{"compound": "ordered InAs0.875P0.125", "space_group": "F-43m", "method": "G0W0 with spin-orbit coupling", "computed bandgap energy [eV]": 0.40}
{"compound": "CuBaN", "space_group": "C2/c", "measured": "volume 20.67 Å³/atom (diffraction)", "method": "r2SCAN meta-GGA", "average volume per atom [A^3/atom]": 20.6}
{"compound": "stannite Cu2CdSnSe4", "space_group": "I-42m", "measured": "band gap 0.96 eV (tetragonal)", "method": "HSE06 hybrid DFT", "computed bandgap energy [eV]": 0.61}
{"compound": "tolovkite (IrSbS)", "space_group": "P2_13", "method": "r2SCAN meta-GGA", "bulk modulus B [GPa]": 151}
{"compound": "InPdTi6", "space_group": "Pm-3", "method": "derived from VASP (r²SCAN) and from the RPA on formation and cohesion (on r²SCAN's orbitals)", "random-phase approximation energy of formation relative to the DFT value [eV atom⁻¹]": 0.046}
{"compound": "BiNa3O3", "space_group": "I-43m", "system": "(100) facet", "method": "r2SCAN meta-GGA", "surface energy [J/m^2]": 0.29}
{"compound": "Zn2CaP2", "space_group": "P-3m1", "method": "LAK", "density ρ [g/cm3]": 3.95, "energy above the convex hull of competing phases [meV atom⁻¹]": -109}
{"compound": "Hf2Ca3O7", "space_group": "Cmcm", "method": "HSE06 hybrid DFT", "computed smallest direct band-gap energy E_g,dir [eV]": 5.44}
{"compound": "cubic thallium sesquioxide", "measured": "band gap 1.4 eV (degenerate n-type)", "method": "HSE06 hybrid DFT", "computed smallest direct band-gap energy E_g,dir [eV]": 0.22}
{"compound": "V4SiTe4Se4", "space_group": "F-43m", "method": "r2SCAN meta-GGA", "density ρ [g/cm3]": 5.46, "energy above the convex hull of competing phases [meV atom⁻¹]": 36, "E_coh per atom [eV atom⁻¹]": 3.95, "density of states at the Fermi level [per eV per atom]": 0.66}
{"compound": "Sn3SrCs4Se9", "space_group": "R3", "method": "GLLB-SC", "computed GLLB-SC band gap [eV]": 3.30}
{"compound": "Ba2CaP2O8", "space_group": "C2/m", "method": "r2SCAN meta-GGA", "density ρ [g/cm3]": 3.76, "energy above the convex hull of competing phases [meV atom⁻¹]": 60, "E_coh per atom [eV atom⁻¹]": 5.83}